According to revPBE+D3(BJ), Zn4SSeTe2 (Pm) has a volume of 24.1 Å³/atom.

According to PET-OMAD-S (machine-learned potential), ordered InGa₀.₅Al₀.₅S₃ (No. 187) (at 1 GPa) has a volume of 20.4 Å³/atom.

According to r2SCAN meta-GGA, Co₆Ge₂MgSi₄ (No. 156) (-1% biaxial strain in the (0001) plane) has a volume of 11.8 Å³/atom.

At the rigid-ion Morse (force field) level, O₆Si₂Ti (No. 5) shows a volume of 14.4 Å³/atom.

At the r2SCAN meta-GGA level, CdSb-type zinc monoantimonide shows a volume of 24.4 Å³/atom. As measured, it has a volume of 24.41 Å³/atom (diffraction).

At the SevenNet-0 (machine-learned potential) level, AlInO₆Zn₃ (No. 160) (-0.75% uniaxial strain along [11-20]) shows a volume of 11.9 Å³/atom.

According to DFT-LDA, ordered HgS₀.₅Te₀.₅ (No. 160) (+0.75% uniaxial strain along [11-20]) has a volume of 28.9 Å³/atom.

At the DFT (PBE) level, ordered Ga₀.₇₅Al₀.₂₅As (No. 6) shows a volume of 23.9 Å³/atom.